Experimentally, KMnP (P4/nmm) has a = 4.235 Å (powder, 12 K, neutron diffraction).
Q: What does DFT (PBE) give for KMnP in P4/nmm (remark: not the ground state)?
A: The lattice constant a is 3.793 Å, the unit-cell parameter c is 10.67 Å, the density is 2.704 g/cm3, the nearest-neighbor distance averaged over all atoms is 2.614 Å, the minimum first-shell coordination distance d_min of Mn is 2.283 Å and the largest Mn–ligand distance in the first coordination shell is 2.283 Å.

Task: estimate the MACE-MPA-0 (machine-learned potential) result for Sr2MoReO6 in Fm-3m.
Answer: cell volume per atom 13 Å3/atom

Q: What does r2SCAN+rVV10 give for SnZnO2 in P4mm (external pressure of 1 GPa)?
A: The electronic DOS in a window of about ±0.4 eV centered on the Fermi energy is 0.142 states/eV per atom.

Q: What does DFT (LDA) give for GeSi3C3Sn in Pm?
A: The electronic DOS in a window of about ±0.2 eV centered on the Fermi energy is 0.112 states/eV per atom.

Q: What does PET-OMat-S (machine-learned potential) give for WMo5N6 in C2/m (strained +4.5% in shear between [100] and [010])?
A: The E_strain is 16.72 meV/atom and the shear stress is 11.73 GPa.

Q: What does MACE-MPA-0 (machine-learned potential) give for Zr3Si3N8 in R3?
A: The shear modulus (VRH average) is 65.49 GPa, the Young's modulus (Voigt–Reuss–Hill average) is 167.9 GPa, the C11 is 216.1 GPa, the C12 is 79.88 GPa, the C13 is 76.07 GPa and the C33 is 260.7 GPa.

Q: What does DFT (PBEsol) give for GaScO3 in Cm (at the lattice parameters of GaAlO3)?
A: The computed lowest direct band-gap energy E_dir is 3.927 eV.

Task: estimate the revTPSS result for ScAg2Mg in Fm-3m.
Answer: computed E_g 0.0 eV

Task: estimate the DFT (PBEsol) result for PbSc2SnO6 in P4/mmm (at the lattice parameters of PbTi2SnO6).
Answer: nearest-neighbor distance averaged over all atoms 2.100 Å and ⟨d⟩ from the Sc site to its 6 NNs 1.972 Å

Q: What does PET-OMAD-S (machine-learned potential) give for Ga4N3P in P-43m?
A: The cell volume per atom is 13 Å3/atom.

Q: What does PET-MAD-S 1.6+D3(BJ) (machine-learned potential) give for Be4I5Br3 in P1 (external pressure of 1 GPa)?
A: The cell volume per atom is 29 Å3/atom.

In experiments on MgFe2O4 (Fd-3m), the volume is 10.43 Å³/atom (diffraction).
Q: What does DFT (PBEsol) give for spinel magnesium ferrite (remark: not the ground state)?
A: The cell volume per atom is 11 Å3/atom.

Task: estimate the DFT (LDA) result for sulfur in Pbam (uniaxial strain ∥ [001]: -1%).
Answer: electronic DOS in a window of about ±0.2 eV centered on the Fermi energy 0.446 states/eV per atom, mean Fermi speed 8.239 10⁵ m/s and uniaxial stress (tension positive) -2.404 GPa

Q: What does HSE06@PBE give for In2GaP2As in Imm2?
A: The computed lowest direct band-gap energy E_dir is 1.247 eV.

Task: estimate the DFT (PBEsol) result for Sc2GaAlO6 in P-6m2 (uniaxial [0001] strain of +1.6%, laterally clamped).
Answer: electron effective mass 0.54 m_0

Task: estimate the PET-OMat-S+D3(BJ) (machine-learned potential) result for Sn2SSe3 in P3m1 (+2% biaxial strain in the (0001) plane).
Answer: cell volume per atom 25 Å3/atom

Q: What does r2SCAN+rVV10 give for Ge4SSe3 in Pm?
A: The cell volume per atom is 23 Å3/atom.

Q: What does DFT (PBEsol) give for Cu2ZnSnO4 in P-3m1 ((0001)-plane biaxial strain: -1.6%)?
A: The DOS spin polarization near E_F is -42.25 %, the maximum spin magnetic moment on a single atom is 0.174 Bohr magnetons and the mean in-plane normal stress in the tension-positive convention is -2.276 GPa.

Task: estimate the DFT (PBE) result for β-copper pyrophosphate in C2/m.
Answer: ΔE_f -1.6 eV/atom

Task: estimate the DFT (LDA) result for SnSc2Te4 in R-3m.
Answer: shear modulus (VRH average) 20.06 GPa, Young's modulus (Voigt–Reuss–Hill average) 50.74 GPa, C11 74.83 GPa, C12 22.20 GPa, C13 19.94 GPa and C33 53.73 GPa

Q: What does PET-OMat-S (machine-learned potential) give for Mg6Zn2BN in P4/mmm?
A: The C44 is 29.68 GPa.

Q: What does rigid-ion Morse (force field) give for Si2GeO6 in C222 (uniaxial strain ∥ [100]: +1%)?
A: The cell volume per atom is 15 Å3/atom.

Task: estimate the DFT (LDA) result for InBi in F-43m.
Answer: bulk modulus B_0 40 GPa

Task: estimate the MACE-MPA-0 (machine-learned potential) result for tetragonal barium titanate in P4mm ((100)-plane biaxial strain: +1%).
Answer: E_strain 1.379 meV/atom and mean in-plane normal stress in the tension-positive convention 1.587 GPa

Task: estimate the DFT (PBE) result for Sc4InN5 in R-3m.
Answer: lowest optical phonon frequency at Γ (imaginary shown as negative) 94.51 cm^-1

In experiments on GaN (P63mc), the highest zone-centre phonon is 692 cm⁻¹ (300 K, inelastic x-ray scattering).
Q: What does GFN1-xTB (tight binding) give for wurtzite GaN in P63mc (remark: without LO-TO splitting)?
A: The maximum zone-center phonon frequency (no LO-TO splitting) is 461 cm^-1.

Experiment gives unstrained MnPS3 (C2/m) an ordered moment of 4.43 μB (for Mn, by neutron diffraction). Experiment gives unstrained MnPS3 (monoclinic, C2/m) an optical gap of 3.0 eV.
Q: What does PBE0 give for manganese phosphorus trisulfide in C2/m (strained +5.4% in shear between [010] and [100])?
A: The computed lowest direct band-gap energy E_dir is 3.551 eV and the maximum spin magnetic moment on a single atom is 4.443 Bohr magnetons.

When InSb (ZnS type, F-43m) at ambient pressure is measured, the band gap is 0.17 eV (298 K).
Task: estimate the DFT (PBEsol) result for indium antimonide in P4/mmm (external pressure of 1.5 GPa).
Answer: computed E_g 0.0 eV

Task: estimate the DFT (r2SCAN) result for Ti4PdPt3Sn4 in P-43m.
Answer: lattice constant a 6.189 Å, density 9.512 g/cm3, nearest-neighbor distance averaged over all atoms 2.664 Å, minimum first-shell coordination distance d_min of Ti 2.672 Å and largest Ti–ligand distance in the first coordination shell 2.704 Å

Q: What does DFT (PBEsol) give for TiSi3O8 in C222?
A: The electron effective mass is 3.32 m_0.

In experiments on InN (P63mc), the C12 is 104 GPa (298 K). In experiments on InN (P63mc), the C11 is 225 GPa (film, grazing-incidence inelastic x-ray scattering), the C13 is 108 GPa (film, grazing-incidence inelastic x-ray scattering) and the C33 is 265 GPa (film, grazing-incidence inelastic x-ray scattering).
Q: What does MACE-MPA-0 (machine-learned potential) give for wurtzite indium nitride?
A: The shear modulus (VRH average) is 52.08 GPa, the Young's modulus (Voigt–Reuss–Hill average) is 135.4 GPa, the C11 is 189.4 GPa, the C12 is 87.87 GPa, the C13 is 69.50 GPa and the C33 is 183.3 GPa.

Task: estimate the MACE-MPA-0 (machine-learned potential) result for MoCo2 in Fd-3m (uniaxial strain ∥ [001]: +1.5%).
Answer: E_strain 1.871 meV/atom and uniaxial stress (tension positive) 3.319 GPa